First-principles data

Q: What does DFT-PBE give for zinc-blende ZnSe (F-43m)?
A: The calculated min. direct gap is 1.174 eV.
In the lab, it shows a band gap of 2.8 eV (bulk).

Task: estimate the DFT-PBEsol result for alpha-Li2O (-2% (001) biaxial strain) (remark: doubtful).
Answer: κ_L perpendicular to c at 300 K 24.90 W/(m·K)

Task: estimate the DFT-PBEsol result for Li2CuSb (F-43m).
Answer: compression modulus 59 GPa

Task: estimate the DFT-PBEsol result for Na2O (Fm-3m).
Answer: polycrystalline Poisson's ratio ν (Hill average) 0.229, polycrystalline longitudinal sound velocity 6.123 km/s, polycrystalline shear wave velocity 3.629 km/s and θ_D from elastic constants 495.5 K

Task: estimate the DFT-PBEsol result for In2BAsSb2 (I-4m2).
Answer: lowest optical-branch frequency at the BZ center (negative for an imaginary mode) 29.10 cm^-1

Task: estimate the PET-OMAD-S (machine-learned potential) result for α-B6O (-3% (0001) biaxial strain).
Answer: volume 6.9 Å³ per atom
Measurements on unstrained B6O (R-3m) find a volume of 7.34 Å³/atom (diffraction).

Q: What does DFT (r2SCAN) give for Ag2In (R-3m)?
A: The calculated band-gap energy is 0.00 eV.

Q: What does PET-MAD-S 1.6 (machine-learned potential) give for RuNbN2 (P-3m1)?
A: The lowest optical-branch frequency at the BZ center (negative for an imaginary mode) is -169.1 cm^-1.

Q: What does DFT-PBEsol give for AgBiS2 (R-3m) (same cell size and shape as KBiS2)?
A: The calculated min. direct gap is 1.232 eV.

Q: What does DFT-PBEsol give for BaSb2O6 (P-31m) (same cell size and shape as SrSb2O6) (remark: doubtful)?
A: The reciprocal of the direction-averaged inverse hole effective mass is 1.770 m_e.

Q: What does GFN1-xTB (tight binding) give for cubic GaAs (under 3 GPa pressure)?
A: The volume is 22.9 Å³ per atom.
As measured, GaAs (F-43m) at ambient pressure has a volume of 22.59 Å³/atom (diffraction).

Task: estimate the PET-OMAD-S (machine-learned potential) result for chalcopyrite CuGaTe2 (I-42d).
Answer: G_H 22.38 GPa, E_Hill 58.89 GPa, C11 71.31 GPa, C12 44.41 GPa, C13 44.02 GPa and C33 71.27 GPa
Measurements on it find a Young's modulus of 60.4 GPa (chalcopyrite, ultrasound).

Q: What does SevenNet-l3i5 (machine-learned potential) give for Hf2ZrTaN4 (I-4m2)?
A: The ΔH_f is -1.57 eV per atom.

Task: estimate the DFT-PBEsol result for hexagonal Li3P (+1% (11-20) biaxial strain) (remark: doubtful).
Answer: volume 14.6 Å³ per atom
When unstrained Li3P (P63/mmc) is measured, the volume is 14.63 Å³/atom (167 K, diffraction).

Q: What does DFT-PBEsol give for ScInN2 (P3m1)?
A: The compression modulus is 139 GPa.

Q: What does GFN1-xTB (tight binding) give for wurtzite InN (-1.2% (0001) biaxial strain)?
A: The volume is 17.2 Å³ per atom.
As measured, unstrained InN (P63mc) has a volume of 15.39 Å³/atom (diffraction).

Q: What does PW91 give for SrGaGeH (P3m1)?
A: The m_e* is 0.03 m_e.

Task: estimate the DFT-PBEsol result for Cs4HF3 (Pm-3m).
Answer: ρ_calc 4.527 g cm⁻³, mean NN distance 3.001 Å, cell parameter a 6.003 Å, mean F–neighbor distance (6 nearest neighbors) 3.001 Å and mean H–neighbor distance (6 nearest neighbors) 3.001 Å

Q: What does DFT-PBE give for KCaF3 fluoroperovskite (Pm-3m)?
A: The volume is 17.9 Å³ per atom.

Task: estimate the DFT-PBEsol result for alpha-AlH3 (under 6 GPa pressure).
Answer: volume 7.1 Å³ per atom
In experiments on AlH3 (Pnnm) at ambient pressure, the volume is 9.52 Å³/atom (293 K, diffraction).

Task: estimate the PET-OMAD-S (machine-learned potential) result for KI (Fm-3m) (remark: without LO-TO splitting).
Answer: ω_max(Γ) 93 cm^-1
In the lab, KI (Fm-3m) shows a highest zone-centre phonon of 101 cm⁻¹ (film, far-infrared transmission).

Task: estimate the DFT-PBEsol result for CaBe2P2 (P-3m1).
Answer: volume 15.6 Å³ per atom

Task: estimate the PET-OMAD-S (machine-learned potential) result for rhombohedral Al4C3 (under 20 GPa pressure).
Answer: compression modulus 236 GPa
Measurements on Al4C3 (R-3m) at ambient pressure find a bulk modulus of 233 GPa.

Q: What does PET-OMAD-S (machine-learned potential) give for Mg6BiSb3 (Cm)?
A: The compression modulus is 43 GPa.